- PuB2C (space group R-3m): PBEsol cell length a 6.528 Å, lattice parameter c 10.61 Å, theoretical density 10.60 g/cm3, average nearest-neighbor distance 1.735 Å, minimum distance from B to its nearest neighbors 1.486 Å, maximum first-shell B–neighbour separation r_max 1.486 Å [experiment: a = 6.509, c = 10.818 Å (ThB2C-type rhombohedral, single crystal, 295 K, hexagonal setting, single-crystal X-ray diffraction)]
- Ba3Ge2Si2 (space group Immm), at 1.5 GPa: r2SCAN cell length a 4.137 Å, b lattice parameter 5.041 Å, lattice parameter c 19.04 Å, theoretical density 5.131 g/cm3, average nearest-neighbor distance 2.856 Å, minimum distance from Si to its nearest neighbors 2.396 Å
- TaVCo2 (space group P2_1/m), pressurized to 4 GPa: r2SCAN cell length a 4.812 Å, b lattice parameter 3.835 Å, lattice parameter c 5.806 Å, theoretical density 11.39 g/cm3, average nearest-neighbor distance 2.405 Å, minimum distance from Ta to its nearest neighbors 2.478 Å
- GeSi6C (space group Amm2), uniaxially strained by -0.75% along [001]: r2SCAN cell length a 3.674 Å, b lattice parameter 7.412 Å, lattice parameter c 10.35 Å, theoretical density 2.982 g/cm3, average nearest-neighbor distance 2.144 Å, minimum distance from Ge to its nearest neighbors 2.292 Å
- SnSeO5 (space group C2/c), pressurized to 3 GPa: r2SCAN cell length a 6.845 Å, b lattice parameter 8.612 Å, lattice parameter c 7.094 Å, theoretical density 4.809 g/cm3, average nearest-neighbor distance 1.729 Å, minimum distance from Sn to its nearest neighbors 1.926 Å
- SrAg2Al3 (space group P6/mmm): r2SCAN cell length a 5.625 Å, lattice parameter c 4.414 Å, theoretical density 5.277 g/cm3, average nearest-neighbor distance 2.824 Å
- Mg6Te5Se (space group C2/m): HSE06 cell length a 7.176 Å, b lattice parameter 12.43 Å, lattice parameter c 7.168 Å, theoretical density 4.754 g/cm3, average nearest-neighbor distance 2.857 Å, interaxial angle β in the conventional cell 109.5 deg
- Sr2Ca2MgCdP4 (space group Cm): r2SCAN cell length a 16.70 Å, b lattice parameter 4.273 Å, lattice parameter c 7.011 Å, theoretical density 3.426 g/cm3, average nearest-neighbor distance 2.748 Å, interaxial angle β in the conventional cell 90.18 deg